Computed values

1. zinc(II) sulfide [P3m1]: GGA-PBEsol volume 19.2 Å³/atom; vs experiment: ZnS (16-layer polytype, P63mc): volume 19.78 Å³/atom (diffraction)
2. Mo3In [P4/mmm]: optB88-vdW volume 17.2 Å³/atom
3. Na2LaO6I [R-3], (11-20) in-plane biaxial strain of -2%: GGA-PBEsol volume 13.5 Å³/atom
4. zinc-blende InP [F-43m], -2.25% biaxial strain in the (110) plane: PET-MAD-S 1.6 (machine-learned potential) volume 25.0 Å³/atom; vs experiment: unstrained InP (F-43m): volume 25.27 Å³/atom (diffraction)
5. Pd2AuZn3 [P4/mmm]: rSCAN (remark: doubtful: it relaxed to a cell whose proportions differ from the given one's by over 8%) volume 14.5 Å³/atom
6. rhombohedral perovskite lanthanum aluminum oxide, (10-10) in-plane biaxial strain of +1.6%: r²SCAN volume 11.1 Å³/atom; vs experiment: unstrained LaAlO3 (R-3c): volume 11.05 Å³/atom (diffraction)
7. SrCrF6 [R-3]: r²SCAN volume 15.0 Å³/atom; vs experiment: SrCrF6 (R-3m): volume 12.52 Å³/atom (diffraction)
8. Ba3Ti2S6 [I4/mmm]: r²SCAN volume 25.8 Å³/atom
9. ScAuTe2 [R-3m]: GGA-PBEsol volume 31.4 Å³/atom
10. CsCdTlCl6 [P312]: r²SCAN+SOC volume 34.9 Å³/atom
11. Rh2CuAl9 [P-3m1]: HSE12s volume 14.5 Å³/atom
12. PbBrI [P21/m], -1% biaxial strain in the (100) plane: rVV10 volume 39.5 Å³/atom
13. CdHgSTe [R3m], (10-10) in-plane biaxial strain of -1.2%: GGA-PBEsol volume 29.1 Å³/atom
14. InAl4P2Sb3 [R3m]: r²SCAN+D3(BJ)-ATM volume 26.4 Å³/atom
15. Pb4SSe2Te [P2/m], (001) in-plane biaxial strain of +1.6%: GFN1-xTB (tight binding) volume 26.5 Å³/atom
16. Zn2SiO4 [I-42m], -0.5% uniaxial strain along [001]: GGA-PBEsol volume 12.3 Å³/atom; vs experiment: unstrained Zn2SiO4 (R-3): volume 12.52 Å³/atom (diffraction)
17. Li2SrSe2 [P-3m1]: r²SCAN+rVV10 volume 22.9 Å³/atom
18. Au3Al [Immm]: r²SCAN+rVV10 volume 16.6 Å³/atom
19. PbSnSSe [R3m]: optB86b-vdW volume 26.7 Å³/atom
20. Cs2NaCdF6 [Fm-3m]: SevenNet-0 (machine-learned potential) volume 19.3 Å³/atom
21. HfSnS2Te2 [P3m1]: r²SCAN+D3(BJ) volume 27.2 Å³/atom
22. Nb4C2SnS [P-6m2]: HSE12+SOC volume 14.6 Å³/atom
23. Mg3Te2S [Cc], (001) in-plane biaxial strain of -1.5%: PET-MAD-S 1.6 (machine-learned potential) volume 29.0 Å³/atom
24. TaNiCuAl [F-43m]: PET-OMAD-S (machine-learned potential) volume 13.3 Å³/atom
25. AgPt [P4/nmm], m/n superlattice, m = 4, n = 4: GGA-PBEsol volume 15.7 Å³/atom
26. yttrium orthoniobate [F-43m]: WC volume 32.0 Å³/atom; vs experiment: YNbO4 (C2/c): volume 12.36 Å³/atom (diffraction)
27. TaPtSe3Te [Cm], (100) in-plane biaxial strain of -2.4%: HSE06+D3(BJ) volume 21.1 Å³/atom
28. La2Cu2GeAl [P-6m2]: GGA-PBEsol volume 22.0 Å³/atom
29. W5VN6 [P-6m2]: MACE-MPA-0 (machine-learned potential) volume 9.7 Å³/atom
30. In2GaAlP4 [P3m1], P = 2 GPa: r²SCAN+rVV10 volume 22.2 Å³/atom
31. Pt3Cu [I4/mmm]: PET-OMat-S (machine-learned potential) volume 14.8 Å³/atom
32. Cd2HgZnTe4 [R3m]: Stillinger-Weber (force field) volume 32.4 Å³/atom